Calculated properties

Ti5Ge3 [P6_3/mcm, #193]
functional: BEEF-vdW
lattice constant a: 7.586 Å
lattice constant c: 5.210 Å
experiment: a = 7.563, c = 5.228 Å (D8_8)

sphalerite-type CuF
functional: r²SCAN+D3
energy of formation: -0.88 eV/atom

ferrosilite (FeSiO3) [Pbca, #61]
functional: DFT-r2SCAN
volume: 10.9 Å³/atom
experiment: volume = 10.94 Å³/atom (diffraction)

double perovskite FeNaCs2Cl6
functional: DFT-PBEsol
volume: 27.0 Å³/atom
experiment: volume = 27.64 Å³/atom (300 K, diffraction)

SnZrS3 [Pnma, #62]
functional: SCAN
energy of formation: -1.28 eV/atom

Pd2TiIn [Fm-3m]
functional: AM05
spin moment of Ti: 0.00 μB

Li2GeO3 [Cmc2_1, #36]
functional: BEEF-vdW
lattice constant a: 9.692 Å
lattice constant b: 5.535 Å
lattice constant c: 4.956 Å
experiment: a = 9.634, b = 5.481, c = 4.843 Å (diffraction, on the paper's own axes)

sillenite-type Bi12GeO20
functional: r²SCAN+rVV10, corrected for spin-orbit coupling
energy of formation: -1.27 eV/atom

RbTiO(AsO4) [Pna21]
functional: B3LYP
volume: 15.4 Å³/atom
experiment: volume = 14.78 Å³/atom (10 K, diffraction)

Rb2CO3 [P21/c]
functional: LAK
volume: 17.5 Å³/atom
experiment: volume = 17.98 Å³/atom (diffraction)

Co3V [P6_3/mmc, #194]
functional: optB88-vdW
net moment: 0.00 μB/atom

inverse spinel Fe2CuO4 [Imma, #74]
functional: DFT (LDA)
net moment: 0.32 μB/atom
experiment: Fe2CuO4 (inverse spinel, Fd-3m): saturation moment per atom = 0.186 μB

SbF3 [Ama2]
functional: PBE0
volume: 17.8 Å³/atom
experiment: volume = 16.76 Å³/atom (diffraction)

Nb2NiO6 [Pbcn, #60]
functional: r²SCAN+D4
net moment: 0.22 μB/atom

Pb2KCl5 [P2_1/c, #14]
functional: RPBE
remark: without LO-TO splitting
top optical phonon: 211 cm-1

InF3 [R-3c]
functional: rev-vdW-DF2
calculated least direct gap: 4.12 eV
experiment: band gap = 8.2 eV

FeAl2O4 [Fd-3m]
functional: r²SCAN+D3
remark: D3 may have made this false
spin moment of Fe: 3.23 μB

FeLa4Sb2Se10 [Pbcm, #57]
functional: B3LYP
lattice constant a: 16.009 Å
lattice constant b: 8.204 Å
lattice constant c: 14.165 Å
experiment: a = 15.596, b = 7.869, c = 13.96 Å (293 K, diffraction, on the paper's own axes)

alpha-Sn [Fd-3m]
functional: PET-OMat, Reuss's bound at 300 K, on a structure that the potential relaxed and DFT didn't
bulk modulus: 33 GPa
experiment: bulk modulus = 42.6 GPa (α (diamond cubic))

rocksalt RbF
functional: HSE06+D3
remark: of the electrons alone, at long wavelengths
refractive index: 1.42
birefringence: 0.000
experiment: refractive index = 1.396 (cubic, at 589 nm)

La4Cu6MnS10 [P-1]
functional: rev-vdW-DF2
volume: 19.1 Å³/atom
experiment: volume = 19.36 Å³/atom (diffraction)

rock-salt RbCl [Fm-3m]
functional: AM05
bulk modulus: 14 GPa
experiment: bulk modulus = 15.6 GPa (ultrasonic)

rhombohedral CrBr3
functional: DFT-PBEsol
remark: without LO-TO splitting
top optical phonon: 302 cm-1
experiment: highest zone-centre phonon = 278 cm⁻¹ (rhombohedral BiI3 type, single crystal, Raman spectroscopy)

α-V2O5 [Pmmn, #59]
functional: HSE06+D3
energy of formation: -2.25 eV/atom
experiment: formation enthalpy = -1600 kJ/mol (298 K)

Cr3Si [Pm-3n, #223]
functional: HSE06+D3
remark: in its own antiferromagnetic order
net moment: 0.00 μB/atom

orthorhombic Ta3N5
functional: B3LYP
lattice constant a: 3.886 Å
lattice constant b: 10.337 Å
lattice constant c: 10.389 Å
experiment: a = 3.893, b = 10.264, c = 10.264 Å (diffraction, on the paper's own axes)

NaH3Se2O6 [P2_1/c, #14]
functional: r²SCAN+D4
lattice constant a: 5.774 Å
lattice constant b: 4.761 Å
lattice constant c: 11.550 Å
cell angle β: 118.50 degrees

Fe2BaSe3 [Pnma, #62]
functional: LAK
remark: in its own antiferromagnetic order
net moment: 0.00 μB/atom

fluorite CeO2
functional: HSE06+D3
TO phonon at Γ: 285 cm⁻¹
experiment: zone-centre TO phonon = 275 cm⁻¹ (F1u mode)

TbPO4 [I4_1/amd, #141]
functional: HSE06+D3
remark: the highest polar mode's
TO phonon at Γ: 1089 cm⁻¹

IrZr [Pm-3m, #221]
functional: optB86b-vdW
net moment: 0.00 μB/atom

NaCl-type LaSe
functional: AM05
energy of formation: -2.00 eV/atom
experiment: formation enthalpy = -398.5 kJ/mol, or -2.0651 eV/atom (298 K)